[rVV10] C2N2O6S2 in C2/c, at 1.5 GPa (remark: doubtful): harmonic mean of the directional hole effective masses = 6.481 m_0
[DFT-HSE06] Pb₄SSe₂Te in F222, ε_biax = +3% in the (110) plane: calculated Eg^dir = 0.541 eV, E_strained − E_unstrained = 14.83 meV per atom, average of the two in-plane principal stresses (tension taken as positive) = 2.522 GPa
[HISS] FePdS2 in P-6m2, at 8 GPa: DOS within ~0.2 eV of EF = 0.251 states/eV per atom
[DFT-PBEsol] AgAs₂Sc₃Te₂ in P-4m2: harmonic mean of the directional hole effective masses = 1.168 m_0
[DFT-PBEsol] CoPd6Al in P4/mmm (remark: not the ground state): net magnetic moment μ = 0.00 μ_B/atom
[DFT-PBEsol] orthorhombic CuLa₂O₄, ε_biax = -1% in the (001) plane: volume = 13.3 Å³/atom [measured: unstrained CuLa2O4 (Cmce): volume 13.58 Å³/atom (diffraction)]
[HSE06+D3] Cl₆PtSr in R-3m (remark: doubtful: it relaxed to a cell whose proportions differ from the given one's by over 8%): calculated band gap Eg = 3.12 eV
[DFT-PBEsol] FGeO₃PbTl in P-6m2, under 15 GPa pressure: volume = 16.1 Å³/atom